DFT results

Calculations on hexagonal close-packed lanthanum metal (-2.25% biaxial strain in the (10-10) plane) with GGA-PBEsol yield a volume per atom of 33 A^3/atom. In the lab, unstrained La (Fm-3m) shows a volume of 37.03 Å³/atom (diffraction). With PET-MAD-S 1.6 (machine-learned potential), we obtain for antifluorite Li2Se in Fm-3m (+1% uniaxial strain along [111]) a volume per atom of 18 A^3/atom. Experiment gives unstrained Li2Se (Fm-3m) a volume of 18.05 Å³/atom (diffraction). Calculations on 9R elemental lithium in R-3m with r²SCAN yield a volume per atom of 21 A^3/atom. Measurements on Li (R-3m) find a volume of 21.06 Å³/atom (20 K, diffraction). With SCAN, we obtain for CsHgBr3 in Pm-3m a volume per atom of 35 A^3/atom. When CsHgBr3 (Pm-3m) is measured, the volume is 38.42 Å³/atom (diffraction). With GGA-PBEsol, we obtain for W2IrPt intermetallic in Pmm2 a volume per atom of 15 A^3/atom. With RPBE, we obtain for titanium molybdenum germanide (TiMoGe) in R3m a volume per atom of 17 A^3/atom. Calculations on antiperovskite InNSc3 in Pm-3m with DFT-LDA yield a volume per atom of 17 A^3/atom. As measured, it has a volume of 17.60 Å³/atom (diffraction). With GGA-PBEsol, we obtain for Heusler InPd2Y a volume per atom of 19 A^3/atom. With PET-OMAD-S (machine-learned potential), we obtain for NbW3 in Fm-3m a volume per atom of 16 A^3/atom. With GGA-PBE, we obtain for alpha-elemental tantalum (+1% biaxial strain in the (001) plane) a volume per atom of 18 A^3/atom. Experiment gives unstrained Ta (Im-3m) a volume of 18.06 Å³/atom (diffraction). With GGA-PBE, we obtain for LiI in Fm-3m (-1% uniaxial strain along [001]) a volume per atom of 28 A^3/atom. In experiments on unstrained LiI (Fm-3m), the volume is 27.00 Å³/atom (diffraction). With GGA-PBEsol, we obtain for cesium nitride (CsN2) in I4/mmm a volume per atom of 25 A^3/atom.